| compound | space group | case | experiment | theory | volume [Å³/atom] |
|---|---|---|---|---|---|
| CsBrF6 | R-3m | +3% uniaxial strain along [0001] | unstrained CsBrF6 (R-3): volume 17.48 Å³/atom (diffraction) | hybrid DFT (HSE06) | 20.1 |